First-principles data

## titanium dioxide(B), (100) surface, 17.6 Å thick
LDA results
ionization potential (IP): 7.78 eV
measured: TiO2 (anatase, I41/amd): ionisation energy 7.3 eV (valence band maximum relative to vacuum)

## K2MgMnF6 (No. 12), (110) surface, 6.2 Å thick
PBE results
ionization potential (IP): 3.84 eV

## GeSi3 (Pmn21), (110) surface, 10.4 Å film, hydrogen-capped
PBE results
ionization potential (IP): 4.94 eV

## gamma-yttrium disilicate (No. 14), (010) surface, 10.8 Å thick
rev-vdW-DF2 results
ionization potential (IP): 6.74 eV

## zinc silicon nitride (No. 160), (11-20) surface, 9.3 Å thick
LDA results
ionization potential (IP): 5.59 eV

## alpha-tin, (110) surface, H-terminated 4.7 Å slab
LDA results
ionization potential (IP): 5.01 eV

## SiS2 (P21/c), sheet, 2 layers
PBE+D3 results
ionization potential (IP): 6.48 eV

## wurtzite aluminum arsenide, (11-20) surface, 6.0 Å thick
PBEsol results
ionization potential (IP): 5.47 eV
measured: AlAs (F-43m): ionisation energy 6 eV

## In3Ga2P3As2 (R3m), (11-20) surface, 4.1 Å film
r2SCAN+D3(BJ) results
ionization potential (IP): 5.55 eV

## sodium yttrium sulfide (No. 166), (11-20) surface, 3.9 Å thick
PBE results
ionization potential (IP): 5.60 eV

## α-Ga2O3 (R-3c), (0001) surface, 6.8 Å film
PBE results
ionization potential (IP): 7.07 eV

## dicopper tin trisulfide (No. 9), (010) surface, 17.1 Å thick
PBEsol results
ionization potential (IP): 4.97 eV
measured: Cu2SnS3 (Cc): ionisation energy 5.18 eV (powder, photoemission yield spectroscopy)

## δ-CdI2O6, freestanding sheet, layer count 1
PBE+D3(BJ) results
ionization potential (IP): 6.42 eV

## HgZnTe2 (R3m), (11-20) surface, 4.4 Å film
HSEsol results
ionization potential (IP): 5.75 eV

## As4S3Se3 (No. 8), freestanding sheet, layer count 1
PBE+D3(BJ) results
ionization potential (IP): 5.30 eV

## GeSSe, freestanding sheet
HSE06@PBE results
remark: doubtful
ionization potential (IP): 6.49 eV